Computed values

Sr2CuCrO3S(100) (space group P4/nmm, No. 129), 9.7 Å thick film
functional: r²SCAN
highest spin magnetic moment among all atomic sites: 2.456 μB

KLiCrO4 (space group I-4, No. 82), Ta on the Cr site, 1/4 substitution
functional: r²SCAN
remark: doubtful: the cell's symmetry or starting geometry may have kept it from a lower structure
highest spin magnetic moment among all atomic sites: 0.235 μB

VNb2TaO8(010) (space group Imm2, No. 44), 3.4 Å thick film
functional: HSE06
remark: not the ground state
highest spin magnetic moment among all atomic sites: 2.238 μB

cubic double perovskite strontium aluminum tantalate, Zn on the Al site, 1/4 substitution
functional: HSE06
highest spin magnetic moment among all atomic sites: 0.152 μB

Ca3FeN3(001) (space group Cmcm, No. 63), 7.4 Å thick film
functional: HISS
highest spin magnetic moment among all atomic sites: 2.521 μB

TiPbO4 (space group I41md, No. 109), neutral Ti vacancy, 24-atom simulation cell
functional: PBEsol
highest spin magnetic moment among all atomic sites: 0.506 μB

Sc2V2O7 (space group C2/m, No. 12)
functional: mBEEF
highest spin magnetic moment among all atomic sites: 1.090 μB

Ba3LaRuZnO8 (space group Amm2)
functional: r²SCAN
highest spin magnetic moment among all atomic sites: 1.994 μB

BaTaRhO6 (space group P312), (11-20) surface, 5.3 Å film
functional: LDA
highest spin magnetic moment among all atomic sites: 0.000 μB

gadolinium cuprate (Gd2CuO4) (space group Cmce, No. 64)
functional: HSE12s
highest spin magnetic moment among all atomic sites: 6.940 μB

SrReF6 (space group Fm-3m, No. 225)
functional: r²SCAN
highest spin magnetic moment among all atomic sites: 1.781 μB

Zr2VSe6 (space group R-3, No. 148), freestanding sheet, layer count 1
functional: HISS
highest spin magnetic moment among all atomic sites: 1.187 μB

Pu2SOF2 (space group P-4m2, No. 115)
functional: PBEsol+U
remark: doubtful: the result may have an error that comes from the set-up or the analysis
highest spin magnetic moment among all atomic sites: 4.531 μB

orthorhombic PVO4 (space group Cmcm, No. 63)
functional: r2SCAN+D3(BJ)
remark: not the ground state
highest spin magnetic moment among all atomic sites: 1.644 μB
observed: ordered moment = 0.8 μB (for V, 2 K, neutron powder diffraction)

V2AgO6 (space group P-1), (100) surface, 10.4 Å film
functional: HSE06
highest spin magnetic moment among all atomic sites: 0.535 μB

Rb2ReBr6 (space group Fm-3m, No. 225)
functional: HISS
remark: not the ground state
highest spin magnetic moment among all atomic sites: 2.354 μB